Simulation summary

Q: What does PBE give for Ba₂HfTaO₆ [P4/mmm]?
A: The ΔE_f is -3.14 eV per atom.

Task: estimate the PBE+D3(BJ) result for SrSi2 [P4332] (remark: doubtful: it includes the strain energy of another functional's geometry).
Answer: ΔE_f -0.41 eV per atom
Measurements on SrSi2 (I41/amd) find a formation enthalpy of -120.9 kJ/mol (298 K, Knudsen effusion mass spectrometry and weight loss).

Q: What does SevenNet-0 (machine-learned potential) give for AuPb₂Si₂ [Aea2]?
A: The ΔE_f is 0.11 eV per atom.

Q: What does LDA give for Ge₂Y₂Te₅ [P3̄m1]?
A: The ΔE_f is -0.79 eV per atom.

Task: estimate the SevenNet-l3i5 (machine-learned potential) result for PtAuZn₂Ge₂ [R3̄m].
Answer: ΔE_f -0.27 eV per atom

Q: What does PBE give for Na₃Fe₃NiO₈ [R3̄m] (remark: doubtful: it includes the strain energy of another functional's geometry)?
A: The ΔE_f is -1.38 eV per atom.

Q: What does PBEsol give for SnGe₄Si [P3m1]?
A: The ΔE_f is 0.06 eV per atom.

Task: estimate the PBE result for Pb₃S₂Se [P3̄m1].
Answer: ΔE_f -0.55 eV per atom

Q: What does PBE give for Os2GaP [P21]?
A: The ΔE_f is -0.10 eV per atom.

Task: estimate the PBE+U result for Na3Mn2O4 [Fddd].
Answer: ΔE_f -1.77 eV per atom

Task: estimate the vdW-DF-cx result for AgAuPdSn [Pm].
Answer: ΔE_f -0.20 eV per atom

Task: estimate the vdW-DF result for Ba₃HfPb₂O₉ [P4/mmm] (remark: doubtful: it includes the strain energy of another functional's geometry).
Answer: ΔE_f -2.40 eV per atom

Q: What does WC give for Ag₂S [Pn3̄m]?
A: The ΔE_f is 0.09 eV per atom.
Measurements on Ag2S (α, orthorhombic, P21/c) find a formation enthalpy of -32.6 kJ/mol (298 K).

Q: What does r2SCAN give for a sheet of InSe?
A: The ΔE_f is -0.66 eV per atom.

Task: estimate the MACE-MPA-0 (machine-learned potential) result for Pb₂ScTaO₆ [Pmm2].
Answer: ΔE_f -2.50 eV per atom

Task: estimate the AM05 result for HgZn3O4 [P3m1] (remark: doubtful: it includes the strain energy of another functional's geometry).
Answer: ΔE_f -1.09 eV per atom

Task: estimate the LDA result for SnGe₂Se₃ [C2/m].
Answer: ΔE_f -0.26 eV per atom

Task: estimate the revPBE result for NaLaTi₂O₆ [Fm3̄m] (remark: doubtful: it includes the strain energy of another functional's geometry).
Answer: ΔE_f -2.83 eV per atom

Task: estimate the r2SCAN result for TaMnFe₄ [P6̄m2] (remark: doubtful: it includes the strain energy of another functional's geometry).
Answer: ΔE_f -0.05 eV per atom

Q: What does rVV10 give for MoNbS₃Se [Pm]?
A: The ΔE_f is -0.98 eV per atom.

Q: What does MACE-MPA-0 (machine-learned potential) give for TiZrGe2O8 [I-4m2]?
A: The ΔE_f is -2.48 eV per atom.

Task: estimate the revPBE result for TiSiC2 [P3m1] (remark: doubtful: it includes the strain energy of another functional's geometry).
Answer: ΔE_f -0.16 eV per atom

Task: estimate the WC result for CoNi₂Si₆ [P3̄m1] (remark: doubtful: it includes the strain energy of another functional's geometry).
Answer: ΔE_f -0.49 eV per atom

Q: What does MACE-MPA-0 (machine-learned potential) give for Mg₂HgS₂Se [P3m1]?
A: The ΔE_f is -0.96 eV per atom.

Q: What does rVV10 give for orthorhombic GeS?
A: The ΔE_f is -0.44 eV per atom.
In the lab, GeS (Pnma) shows a formation enthalpy of -69 kJ/mol (298 K).

Q: What does PBE give for Cd₃F₂Br₄ [I4/mmm]?
A: The ΔE_f is -1.24 eV per atom.

Q: What does PET-OMAD-S (machine-learned potential) give for MoIrGe2 [P21]?
A: The ΔE_f is -0.22 eV per atom.

Task: estimate the SevenNet-l3i5 (machine-learned potential) result for LaHo₃N₄ [Pm3̄m].
Answer: ΔE_f -1.61 eV per atom

Q: What does PET-OMAD-S (machine-learned potential) give for Ga5Al3N3As5 [P3m1]?
A: The ΔE_f is -0.26 eV per atom.

Q: What does MACE-MPA-0 (machine-learned potential) give for Ba₂LaTaO₆ [Amm2]?
A: The ΔE_f is -3.12 eV per atom.

Task: estimate the PBEsol result for a sheet of NbSe₂.
Answer: ΔE_f -0.86 eV per atom

Task: estimate the PET-MAD-S 1.6 (machine-learned potential) result for HfNbN₂ [P6̄m2].
Answer: ΔE_f -1.65 eV per atom